Calculated properties

DFT (PBEsol) gives C2HfTi (R-3m) a PBEsol (∂P/∂T)_V at room temperature of 4.39 MPa/K and an absolute value of the mean linear thermal expansion coefficient at room temperature (PBEsol) of 5.9 ×10⁻⁶ K⁻¹.

r2SCAN+rVV10 gives PtTe2 (P-3m1) a volume per atom of 25 A^3/atom. Experiment gives PtTe2 (P-3m1) a volume of 24.43 Å³/atom (diffraction).

DFT (r2SCAN) predicts that Ca3P (Pnma) has a magnetization M of 0.2 μB per atom.

DFT (r2SCAN) predicts that Cs9Mo6O40Re5 (P1) has a magnetization M of 0.0 μB per atom.

DFT (r2SCAN) gives Na2O6SnTe (P21/c) a maximum eigenvalue of the hole effective-mass tensor of 6.04 m_0, a splitting between the top two valence bands at the VBM of 0.01 eV, a minimum energy separation to the next conduction band for states near the CBM of 2.44 eV, a minimum energy spacing between the highest and second-highest valence bands near the band edge of 0.00 eV, an energy separation between the CBM and the opposite-spin conduction band edge of 0.00 eV and an abs(Ev↑ − Ev↓) of 0.00 eV.

DFT (r2SCAN) gives Rb2LiAlF6 (R-3m) a formation energy from the elements of -3.5 eV/atom.

r2SCAN+rVV10 gives Sn2SeI2 (P-3m1) a ρ_calc of 5.45 g cm⁻³, an energy relative to the most stable decomposition products of 29 meV per atom and an E_coh per atom of 2.98 eV/atom.

DFT (r2SCAN) gives AlIr3La2 (R-3m) a magnetization M of 0.0 μB per atom.

r2SCAN+rVV10, for the best-conducting or the mean polarisation gives KTiNi5Te2 (P4/mmm) a lowest plasmon energy (best-conducting or mean polarization) of 13.72 eV.

DD-r2SCANH with spin-orbit coupling predicts that BaClO2Sb (Cmcm) has a calculated bandgap of 5.0 eV.

DFT (r2SCAN) gives BrITl2 (P63/mmc) a calculated direct band gap of 2.34 eV.

DFT (r2SCAN) predicts that Tl2BaW2O8 (R-3m) has a m*_DOS,e of 7.46 m_0, an electron effective mass in the lightest direction of 1.68 m_0, a heaviest principal electron mass of 3.63 m_0, an interband spacing to the next-higher band at the electron band edge of 0.51 eV, a m*_DOS,h of 2.92 m_0 and a minimum eigenvalue of the hole effective-mass tensor of 1.19 m_0.

hybrid DFT (HSE06) gives RbCuO2 (Cmcm) a calculated direct band gap of 3.42 eV.

DFT (r2SCAN) gives CaMgGa (P-62m) a hyperbolic bandwidth of 0.00 eV, a metric chroma (C*) of 3, a L* of 82, an a* (CIE 1976 L*a*b*) of 3, a colour coordinate b* of 0.00 and a minimum plasma energy over polarizations of 3.31 eV.

r2SCAN with independent particles and HSE06's gap predicts that GaMg4NaP4 (C2/m) (gap: HSE06, wavelength: 589, thickness: 500) has a difference in optical absorption threshold between polarizations of 0.77 eV, an optical absorption coefficient α at 589 nm of 0.86 per μm, a theoretical maximum solar cell efficiency for a film 500 nm thick of 15.9 % and an ε∞ (IPA) of 7.76.

DFT (r2SCAN) gives Ca5I12Na2 (C2/m) a volume per atom of 41 A^3/atom.

DFT (r2SCAN) predicts that bowieite (Rh2S3) has a κL (avg., isotopically pure, 300 K, r2SCAN-BTE) of 21.41 W m-1 K-1 and a 4-phonon to total scattering rate ratio for heat-carrying modes (phonon BTE, r2SCAN, 300 K) of 2 %.

DFT (r2SCAN) predicts that ThRuBN (P4/nmm) has a formation energy from the elements of -1.1 eV/atom.

DFT (r2SCAN) gives BaH6IrLi (F-43m) a volume per atom of 13 A^3/atom.

DFT (r2SCAN) predicts that Al6TiW (P4/mmm) has a phonon-limited resistivity along the most conductive direction at room temperature of 37.65 micro-ohm cm.

DD-RSH-CAM with spin-orbit coupling gives C4HgN4Se4Zn (I-4) a calculated DD-RSH-CAM direct–fundamental gap difference Eg,dir − Eg of 0.37 eV.

DFT (r2SCAN) gives Ni3SnBiS2 (R-3m) a magnetization M of 0.0 μB per atom.

r2SCAN+rVV10 with independent particles and r2SCAN+rVV10's gap, where absorption reaches 1 per μm gives TeZn (P42/mnm) a photon energy at which the absorption coefficient reaches 1 μm⁻¹ of 2.01 eV.

r2SCAN, of the electrons alone, at long wavelengths gives Ba2GaO6Ta (Fm-3m) an optical refractive index of 2.120 and a birefringence δ of 0.000.